With HSE06+D3(BJ), we obtain for a neutral Sn-on-Zr antisite in Hf2Zr2SnS10 (P-1) (30-atom cell) a computed widest gap near the Fermi level of 1.519 eV and a computed gap between filled and empty levels of 1.519 eV.
Calculations on a Hf substitutional on Zr (4-fold site) in ordered Zr0.75Ti0.25O2 (No. 42) (1 in every 6 substituted) with GW (G₀W₀@r2SCAN) yield a computed widest gap near the Fermi level of 5.323 eV and a computed gap between filled and empty levels of 5.323 eV.
With HSE06, we obtain for a Bi substitutional on Mg in orthorhombic MgGeN2 (No. 33) (Bi doping level: 12.5%) a computed widest gap near the Fermi level of 1.219 eV, a computed gap between filled and empty levels of 1.177 eV, a net spin moment of the cell of 1 μB and a largest spin moment on one atom of 0.190 μB. Measurements on MgGeN2 (Pna21) find a band gap of 4.28 eV (film, optical transmittance).
With HSE06, we obtain for a neutral Ga-on-Sc antisite defect in ScInGa2N4 (No. 12) (32-atom supercell) a computed widest gap near the Fermi level of 2.595 eV and a computed gap between filled and empty levels of 2.595 eV.
Calculations on a Nb substitutional on In (site 2 of 2) in 3R-InSe (1 in every 14 substituted) with HSE06+D3(BJ) yield a computed widest gap near the Fermi level of 1.232 eV, a computed gap between filled and empty levels of 1.232 eV, a net spin moment of the cell of 2 μB and a largest spin moment on one atom of 1.419 μB. As measured, undoped InSe (γ, R3m) has a band gap of 1.26 eV (single crystal, 300 K, direct).
With HSE06, we obtain for O substituting for N (site 2 of 6) in InAlN2 (Cm) (1 in 16) a computed widest gap near the Fermi level of 1.815 eV and a computed gap between filled and empty levels of 0.000 eV. Measurements on Al0.5In0.5N (alloy, wurtzite, P63mc) find an optical gap of 2.56 eV (film, sputtered on sapphire, degenerate n-type 10^20-10^21 cm-3, Burstein-Moss shifted).
Calculations on a Sr substitutional on Ti in rhombohedral BaTiO3 (No. 160) (1 in every 7 substituted) with DD-PBE0 (remark: doubtful: the moment doesn't fit the electron count, so bands are partly filled on this k-mesh) yield a computed widest gap near the Fermi level of 3.708 eV, a computed gap between filled and empty levels of 0.000 eV, a net spin moment of the cell of 1.25 μB and a largest spin moment on one atom of 0.141 μB. When undoped BaTiO3 (P4mm) is measured, the band gap is 3.3 eV.
With LDA, we obtain for a S substitutional on O (next to 1 Sn) in CaSnO3 (No. 14) (1 in every 24 substituted) a computed widest gap near the Fermi level of 1.860 eV and a computed gap between filled and empty levels of 1.860 eV. In the lab, undoped CaSnO3 (orthorhombic perovskite) shows a band gap of 4.4 eV.
Calculations on a Te substitutional on S (site 1 of 3) in orpiment (As2S3) (No. 14) (1 in every 24 substituted) with HSE06+D3(BJ) yield a computed widest gap near the Fermi level of 2.581 eV and a computed gap between filled and empty levels of 2.581 eV. As measured, undoped As2S3 (monoclinic, P21/c) has a band gap of 2.5 eV.
Calculations on LiGaMn2O6 (R3) with revPBE0 yield a computed widest gap near the Fermi level of 3.112 eV, a computed gap between filled and empty levels of 3.112 eV and a largest spin moment on one atom of 2.798 μB.
With HSE06, we obtain for a Zn substitutional on Ga in BiGaO3 (No. 14) (1 in every 8 substituted) a computed widest gap near the Fermi level of 3.016 eV, a computed gap between filled and empty levels of 1.262 eV, a net spin moment of the cell of 1 μB and a largest spin moment on one atom of 0.217 μB.
Calculations on Cd substituting for In in InGa2Al5N8 (P3m1) (1 in 4) with r2SCAN yield a computed widest gap near the Fermi level of 1.830 eV and a computed gap between filled and empty levels of 0.000 eV.
With evGW0@r2SCAN, we obtain for a Mo substitutional on Zr in t-ZrO2 (1 in every 8 substituted) a computed widest gap near the Fermi level of 3.454 eV and a computed gap between filled and empty levels of 3.454 eV. Measurements on undoped ZrO2 (tetragonal, P42/nmc) find a band gap of 5.8 eV.
With r2SCAN, we obtain for an Y substitutional on Lu in La2LuScO6 (No. 187) (1 in every 4 substituted) a computed widest gap near the Fermi level of 3.628 eV and a computed gap between filled and empty levels of 3.628 eV.
With LDA, we obtain for a neutral In-site vacancy (next to 2 S and 2 Se) in CuIn5S4Se4 (No. 111) (28-atom supercell) (remark: doubtful: the moment doesn't fit the electron count, so bands are partly filled on this k-mesh) a computed widest gap near the Fermi level of 0.484 eV and a computed gap between filled and empty levels of 0.000 eV. In experiments on CuIn5S4Se4 (phase not stated), the band gap is 1.3 eV (film, spray pyrolysis).
With HSE06, we obtain for an Au substitutional on Pb in PbSe2 (No. 140) (1 in every 8 substituted) a computed widest gap near the Fermi level of 0.294 eV and a computed gap between filled and empty levels of 0.000 eV.
With HSE06+D3(BJ), we obtain for Ga3AlSe3S (No. 156) a computed widest gap near the Fermi level of 1.807 eV and a computed gap between filled and empty levels of 1.807 eV.
Calculations on Rb2NaAs (No. 194) with mBEEF yield a computed widest gap near the Fermi level of 0.713 eV and a computed gap between filled and empty levels of 0.713 eV.
Calculations on a Pt substitutional on As in CdAs2 (No. 98) (1 in every 16 substituted) with HSE06 yield a computed widest gap near the Fermi level of 0.516 eV and a computed gap between filled and empty levels of 0.000 eV. In the lab, undoped CdAs2 (I4122) shows a band gap of 1.0 eV (298 K).
Calculations on a Ca substitutional on Ba in BaGd2PdO5 (No. 127) (1 in every 4 substituted) with HSE06 yield a computed widest gap near the Fermi level of 4.130 eV, a computed gap between filled and empty levels of 4.130 eV, a net spin moment of the cell of 56 μB and a largest spin moment on one atom of 6.916 μB.
With rVV10, we obtain for a neutral Se interstitial in ordered HfS1.5Se0.5 (No. 6) (24-atom supercell) a computed widest gap near the Fermi level of 0.740 eV and a computed gap between filled and empty levels of 0.740 eV.
Calculations on a neutral Te-on-S antisite (site 3 of 3) in a sheet of Hf2S3Te (36-atom cell) with HSE06 yield a computed widest gap near the Fermi level of 0.530 eV and a computed gap between filled and empty levels of 0.530 eV.
With r2SCAN+D3(BJ), we obtain for an As substitutional on S in SrLa2S2F4 (No. 139) (1 in every 8 substituted) (remark: doubtful) a computed widest gap near the Fermi level of 0.778 eV.
Calculations on Si10C9Br (P3m1) (middle pair) with HSE06 yield a computed widest gap near the Fermi level of 1.037 eV and a computed gap between filled and empty levels of 0.676 eV.
With DD-r2SCANH, we obtain for BaSiP2O8 (No. 12) a computed widest gap near the Fermi level of 9.570 eV and a computed gap between filled and empty levels of 9.570 eV.
Calculations on α-FeSO4 with HSE06 yield a computed widest gap near the Fermi level of 3.743 eV, a computed gap between filled and empty levels of 3.743 eV and a largest spin moment on one atom of 3.582 μB. Measurements on it find an ordered moment of 4.1 μB (orthorhombic, for Fe, 4.2 K).
With optB86b-vdW, we obtain for a neutral Ga-site vacancy (next to 3 N) in Ga3Al5N4P4 (No. 6) (32-atom supercell) a computed widest gap near the Fermi level of 0.258 eV and a computed gap between filled and empty levels of 0.000 eV.
Calculations on a Ta substitutional on Zn in wurtz-stannite Cu2ZnSiS4 (1 in every 4 substituted) with r2SCAN yield a computed widest gap near the Fermi level of 0.894 eV and a computed gap between filled and empty levels of 0.498 eV. As measured, undoped Cu2ZnSiS4 (orthorhombic, wurtzite-derived, Pmn21) has a band gap of 3.25 eV.
Calculations on a La substitutional on Mg (site 2 of 2) in Mg3CdZn2O6 (No. 115) (1 in every 12 substituted) with HSE06 yield a computed widest gap near the Fermi level of 2.291 eV and a computed gap between filled and empty levels of 0.000 eV.
With HSE06, we obtain for a Si substitutional on Ga (next to 1 As and 3 Sb) in ordered GaAs0.5Sb0.5 (No. 31) (1 in every 16 substituted) a computed widest gap near the Fermi level of 0.600 eV and a computed gap between filled and empty levels of 0.000 eV. Measurements on undoped GaAs0.5Sb0.5 (alloy, F-43m) find a band gap of 0.81 eV.
With LDA, we obtain for a Cd substitutional on Zn in gahnite (ZnAl2O4) (1 in every 8 substituted) a computed widest gap near the Fermi level of 3.954 eV and a computed gap between filled and empty levels of 3.954 eV.
Calculations on InAl2As2Sb (No. 119) with HSE06 yield a computed widest gap near the Fermi level of 1.460 eV and a computed gap between filled and empty levels of 1.460 eV.